Formula; Symmetry; Method; Remark; Highest Γ-point phonon frequency [cm⁻¹]; experiment
rutile TiO2; #136; hybrid DFT (HSE06); without LO-TO splitting; 829; highest zone-centre phonon = 828 cm⁻¹ (300 K, polarised Raman)
monoclinic Hg2MoTe2O8; #15; hybrid DFT (HSE06); without LO-TO splitting; 1002; -
tetragonal K2HgF4; #139; r²SCAN+rVV10; without LO-TO splitting; 417; -
orthorhombic NaSi2N3; #36; DFT (r2SCAN); without LO-TO splitting; 1120; -
RbAuP; Cmce; r²SCAN+rVV10; without LO-TO splitting; 421; -
AuGeSb2Se5; P2/m; r²SCAN+rVV10; without LO-TO splitting; 241; -
tetragonal CsK2OI; #123; r²SCAN+rVV10; without LO-TO splitting; 186; -
monoclinic PdSeO3; #11; r²SCAN+rVV10; without LO-TO splitting; 780; -
Li2SiF6; P-31m; DFT (r2SCAN); without LO-TO splitting; 704; -
orthorhombic ordered Cs0.2Li0.8Cl; #26; DFT (r2SCAN); without LO-TO splitting; 439; -
monoclinic Li2Si6O13; #5; r²SCAN+rVV10; without LO-TO splitting; 1218; -
monoclinic K3Bi2(AsO4)3; #15; DFT (r2SCAN); without LO-TO splitting; 870; -
hexagonal CsYO2; #194; DFT (r2SCAN); without LO-TO splitting; 497; -
zinkosite (ZnSO4); -; DFT (r2SCAN); without LO-TO splitting; 1213; -
tetragonal GePoO4; #88; DFT (r2SCAN); without LO-TO splitting; 760; -
monoclinic Na3Pb2Cl7; #8; DFT-PBEsol; without LO-TO splitting; 226; -
BaIBr; Pnma; r²SCAN+rVV10; without LO-TO splitting; 127; -
rhombohedral K4CdAs2; #166; r²SCAN+rVV10; without LO-TO splitting; 261; -
weberite-type La3TaO7; -; DFT (r2SCAN); without LO-TO splitting; 844; -
triclinic ordered Mg0.5Zn0.5Se2C2N2; #1; DFT (r2SCAN); without LO-TO splitting; 2179; -
ThMg2C2; P-3m1; HSE06+D3; without LO-TO splitting; 553; -
rhombohedral Na3NbO4; #160; DFT (r2SCAN); without LO-TO splitting; 787; -
hexagonal SrZrN2; #194; DFT (r2SCAN); without LO-TO splitting; 605; -
cubic Ca3Be3W2O12; #230; DFT (r2SCAN); without LO-TO splitting; 893; -